DFT results

wurtzite CuI, ε_[0001] = +3%, uniaxial | PBE | volume: 28.5 Å³/atom [expt.: unstrained CuI (P63mc): volume 28.51 Å³/atom (diffraction)]
MgFeF4 (#65), ε_[001] = -2.25%, uniaxial | rSCAN | magnetic moment: 0.67 μB/atom
Ca3Zr2SnO9 (#123), external pressure of 3 GPa | LDA | calculated smallest direct gap: 3.435 eV
NbVO5 (#8), external pressure of 12 GPa | PBE | volume: 12.5 Å³/atom
α′-CoFe | PBE | formation energy: -0.07 eV/atom
MnFe2Pd2Ni7 (P4mm), +2% biaxial strain in the (001) plane | PET-OMat-S (machine-learned potential) | energy relative to the unstrained cell: 5.772 meV/atom | mean in-plane stress, positive in tension: 3.723 GPa
AgCu2Al (#44), ε_[001] = -2.4%, uniaxial | EAM (force field) | volume: 14.7 Å³/atom
Sr2TiSnO6 (#123) | SCAN | calculated band gap: 2.32 eV
WMo3S4Se4 (#6), (001) in-plane biaxial strain of -1% | GFN1-xTB (tight binding) (remark: doubtful: it relaxed to a cell whose proportions differ from the given one's by over 8%) | volume: 18.3 Å³/atom
Cs2Te3 (Cmc21) | LDA (remark: doubtful: it includes the strain energy of another functional's geometry) | formation energy: -0.78 eV/atom
WCrO6 (Pm) | r2SCAN+rVV10 | hole mass (harmonic mean over directions): 3.098 m_e
Li2CoCl4 (Cmmm), -3% biaxial strain in the (001) plane | PBE (remark: doubtful) | hole mass (harmonic mean over directions): 6.684 m_e